Re<sub>3</sub>WZr<sub>2</sub> [R-3m, rhombohedral], (10-11) facet by r²SCAN → surface energy per unit area 2.95 J m-2
ZnGa2SiAs4 [I-42m], (102) surface by r²SCAN (remark: on (102), with the saddle 0.68 eV below the gas) → energy barrier for dissociating gaseous NH<sub>3</sub> on the surface (r²SCAN) 0.00 eV
InZr<sub>3</sub> [I4/mmm, tetragonal] by r²SCAN → V/N 22.5 Å3/atom [experimental value: InZr3 (Pm-3m): volume = 22.18 Å³/atom (diffraction)]
LiCu2TaTe4 [P-42m] by r2SCAN+rVV10 → bulk modulus 23 GPa
Ba8ScHf3Ta4O24 [P3m1] by r²SCAN (remark: the magnetic order is undecided) → maximum magnetic moment on an individual atom 0.18 μ_B, net magnetization 0.02 T, energetic preference for ferromagnetism over the lowest-lying alternative ordering 0.0 meV per magnetic atom
TlNb<sub>4</sub>Hf<sub>4</sub>Ge<sub>8</sub>Sb<sub>4</sub>Te<sub>4</sub> [Cmmm, orthorhombic] by r2SCAN+rVV10 → formation energy from the elements -0.56 eV per atom
Al<sub>7</sub>Ti<sub>5</sub> [C2/m, monoclinic] by r²SCAN → ρ<sub>calc</sub> 3.72 g/cc, decomposition energy (negative if stable) 19 meV/atom, cohesive energy E<sub>c</sub> 4.49 eV per atom, DOS(E<sub>F</sub>) 0.62 per eV per atom
CsBe2Al2SbTe4 [C222] by HSE06+D3 → theoretical energy band gap 0.00 eV
Ca15PoS14 [P-3m1] by r²SCAN → net magnetization 0.00 μ_B/atom
AlZn<sub>3</sub> [P6<sub>3</sub>/mmc, hexagonal] by r2SCAN+rVV10 → ρ<sub>calc</sub> 6.23 g/cc, decomposition energy (negative if stable) 71 meV/atom, cohesive energy E<sub>c</sub> 2.13 eV per atom, DOS(E<sub>F</sub>) 0.29 per eV per atom
Zr<sub>2</sub>Tl<sub>4</sub>Si<sub>3</sub>O<sub>12</sub> [R-3c, rhombohedral] by HSE → theoretical smallest direct band-gap energy E<sub>g</sub>,dir 3.25 eV, theoretical fundamental gap including spin–orbit effects 2.95 eV
Ag3PO4 [P-43n] by HSE → theoretical energy band gap 1.77 eV
SnHfLu<sub>2</sub>S<sub>6</sub> [Fdd2, orthorhombic] by r2SCAN+rVV10 → net magnetization 0.00 μ_B/atom
MoTa<sub>6</sub>PdLa<sub>8</sub>O<sub>32</sub> [P1, triclinic] by r2SCANh → theoretical smallest direct band-gap energy E<sub>g</sub>,dir 2.20 eV, theoretical fundamental gap including spin–orbit effects 2.18 eV, ρ<sub>calc</sub> 7.44 g/cc, decomposition energy (negative if stable) 27 meV/atom
La2Y3TaWO12 [C2] by r²SCAN → ρ<sub>calc</sub> 6.82 g/cc, decomposition energy (negative if stable) 64 meV/atom, cohesive energy E<sub>c</sub> 7.17 eV per atom
aluminium monotelluride (AlTe) [P-3m1, trigonal], (0001) facet by r2SCAN+rVV10 → ionisation energy 5.13 eV
β-trigermanium tetranitride, (11-20) facet by r²SCAN → ionization potential (semilocal DFT) 6.40 eV, EA (semi-local DFT) 3.69 eV
HgMg<sub>3</sub>S<sub>2</sub>Br<sub>4</sub> [C2/m, monoclinic] by HSE → V/N 27.8 Å3/atom
ZnMnKAs<sub>2</sub> [I-4m2, tetragonal] by r²SCAN → formation energy from the elements -0.55 eV per atom
Re<sub>5</sub>WSc<sub>3</sub> [R-3m, rhombohedral] by GGA-PBEsol → modulus of elasticity in shear 81 GPa, elastic modulus 217 GPa
half-Heusler PdMgSb, (1 1 0) facet by RPBE → RPBE adsorption energy of H 0.02 eV
vanadium(II) sulfide (VS) [P2/c, monoclinic] by r2SCAN+rVV10 → ρ<sub>calc</sub> 4.42 g/cc, decomposition energy (negative if stable) 57 meV/atom, cohesive energy E<sub>c</sub> 5.29 eV per atom [experimental value: VS (hexagonal, P63/mmc): density = 4.89 g/cm³ (theoretical density)]
Sn<sub>6</sub>Ga<sub>9</sub>Ti<sub>20</sub> [P6<sub>3</sub>/mcm, hexagonal] by r²SCAN → formation energy from the elements -0.47 eV per atom
VCr<sub>5</sub>Mg<sub>6</sub>O<sub>24</sub> [P2<sub>1</sub>/m, monoclinic] by r2SCAN+U → bulk modulus 68 GPa
BaSb<sub>2</sub>O<sub>4</sub> [C2/m, monoclinic] by HSE → theoretical smallest direct band-gap energy E<sub>g</sub>,dir 4.31 eV, theoretical fundamental gap including spin–orbit effects 4.17 eV
U4Zr5C9 [I4/mmm], dilute Cu solute by GGA-PBEsol → enthalpy of dissolution per Cu atom 3.02 eV, heat of solution of copper at its solubility limit 3.02 eV, Cu impurity relaxation volume Ω<sub>rel</sub> -2.6 Å3, solution enthalpy difference (at saturation minus from the element) 0.00 eV
zeta-diniobium pentoxide, (1 1 1) facet by r²SCAN → surface energy per unit area 0.77 J m-2
V<sub>2</sub>Hf [P6<sub>3</sub>/mmc, hexagonal], (11-20) facet by r²SCAN → workfunction 3.68 eV
strontium nickelate (SrNiO<sub>3</sub>) [P6<sub>3</sub>22, hexagonal] by r2SCAN+U → V/N 13.7 Å3/atom
K3Zn3As2P [Cmcm], (101) surface by r²SCAN → surface energy per unit area 0.51 J m-2
Nb5AlSb2 [I4/mcm] by r²SCAN → formation energy from the elements -0.38 eV per atom
Al<sub>2</sub>Fe<sub>9</sub>B<sub>9</sub> [Cmcm, orthorhombic] by r²SCAN → ρ<sub>calc</sub> 6.30 g/cc, decomposition energy (negative if stable) 30 meV/atom, cohesive energy E<sub>c</sub> 5.51 eV per atom, DOS(E<sub>F</sub>) 0.38 per eV per atom